Computed values

RhTe2 (Pa-3) by PET-OMAD-S (machine-learned potential) => longitudinal wave velocity of the polycrystalline aggregate 4.367 km/s, aggregate shear-wave velocity VS 2.292 km/s, θD^el 270.9 K
zinc-blende ZnSe (F-43m), -1% uniaxial strain along [111] by MACE-MPA-0 (machine-learned potential) => strain energy per atom 0.689 meV per atom, tension-positive uniaxial stress -0.922 GPa
titanium niobium carbide (TiNbC2) (P4/mmm, no. 123) by PBEsol => crystal density 6.517 g/cm3, average distance from each atom to its closest neighbor 2.182 Å, a-axis length 3.102 Å, c-axis length 4.363 Å, average Ti-site bond length (6 nearest neighbors) 2.190 Å
Ga2AlNAs2 (I-4m2, no. 119), under biaxial strain of -1% in the (001) plane by PBE+D4 => theoretical band gap 0.00 eV
matlockite-type BaFCl (P4/nmm, no. 129), under 1.5 GPa by PET-OMAD-S (machine-learned potential) => V/N 22.0 Å³/atom; vs observed: BaFCl (P4/nmm) at ambient pressure: volume 23.56 Å³/atom (diffraction)
Ni2Ga3 (P-3m1), +2% biaxial strain in the (0001) plane by LDA+SOC => density of electronic states g(E) within roughly 0.2 eV on either side of the Fermi level 0.295 states/eV per atom
lanthanum aluminum oxide (LaAlO3) (P-6m2, no. 187) by PBEsol (remark: without LO-TO splitting) => highest-frequency Γ mode without LO–TO splitting 704 cm⁻¹
Ti2CS (P63/mmc) by PET-MAD-S 1.6 (machine-learned potential) => E_form -1.47 eV atom⁻¹